Calculated properties

crystal, symmetry, system, lab value, method, remark, mean atomic volume [A^3/atom]
TaV2Pd2, Fmmm, -, -, r²SCAN+SOC, -, 14.9
Hf3Zr5S4, No. 8, -, -, hybrid DFT (HSE06), -, 19.7
NaAlP2Se3S3, No. 1, -, -, rVV10, -, 23.2
LiO, No. 189, -, LiO (P63/mmc): volume 8.47 Å³/atom (diffraction), DFT-LDA, -, 7.8
Pb5Si2C, No. 35, -, -, hybrid DFT (HSE06), -, 27.0
MgMo2O4, No. 227, under 6 GPa, -, DFT (PBEsol), -, 10.6
Rb3YCl6, No. 148, -, -, HSE03, -, 36.3
Ir2Cu2Pd, No. 166, -, -, mBEEF, -, 13.1
CF5NS2, No. 2, under 2 GPa, CF5NS2 (P-1) at ambient pressure: volume 15.72 Å³/atom (diffraction), HSE06+D3(BJ), -, 13.4
Mg2ScZrAu2Ag2, No. 115, -, -, DFT (r2SCAN), -, 18.7
ZnHg3Te4, R3m, -, -, DFT (r2SCAN), -, 33.7
GdMnCo4, No. 216, -, -, DFT (PBEsol), not the ground state, 13.4
V6PdSb, No. 200, -, -, DFT (r2SCAN), -, 14.3
Ba2Ga4Se3STe4, No. 6, -, -, PET-MAD-S 1.6 (machine-learned potential), -, 32.4
Be2Cd4SeTe5, No. 156, -, -, PET-OMat-S (machine-learned potential), -, 30.5
Mg3Pb3Se5Te, No. 156, -, -, PBEsol0+SOC, -, 32.1
WAu3, No. 129, -, -, MACE-MPA-0 (machine-learned potential), -, 17.7
CaMg2Se3, No. 71, -, -, DFT (PBEsol), -, 22.0
RbZnInBr6, No. 149, -, -, DFT (PBEsol), -, 34.3
Ti2Ag5Au, No. 65, -, -, DFT (PBEsol), -, 16.4
CrMoNi8, No. 83, -, -, hybrid DFT (HSE06), -, 10.8
W2IrNi, No. 25, +1.5% uniaxial deformation along [100], -, hybrid DFT (HSE06), -, 14.1
Zn4TeSe3, Cm, -, -, DFT (PBEsol), -, 28.0
Zr6CoIn2, P-62m, -, -, hybrid DFT (HSE06), -, 21.4
LaNiAs, No. 194, -, -, hybrid DFT (HSE06), -, 20.3
PtSeSO8, No. 8, -, -, rVV10, doubtful: it relaxed to a cell whose proportions differ from the given one's by over 8%, 13.9
Ti4NbCo, No. 123, -, -, HSEsol, doubtful, 15.7
FeRh3AlGa, No. 139, -, -, hybrid DFT (HSE06), -, 13.4
Sc4SiSeS2, P2/m, -, -, DFT (PBEsol), -, 18.4
RbInS2, No. 119, -, RbInS2 (C2/c): volume 29.33 Å³/atom (diffraction), DFT (PBEsol), -, 26.8
Sr2ZnCd3Al2Si2, No. 5, -, -, DFT (PBEsol), -, 21.6
CuAu-type CuInSe2, -, +1.5% biaxial strain parallel to (001), unstrained CuInSe2 (I-42d): volume 24.26 Å³/atom (diffraction), PET-OMAD-S+D3(BJ) (machine-learned potential), -, 23.5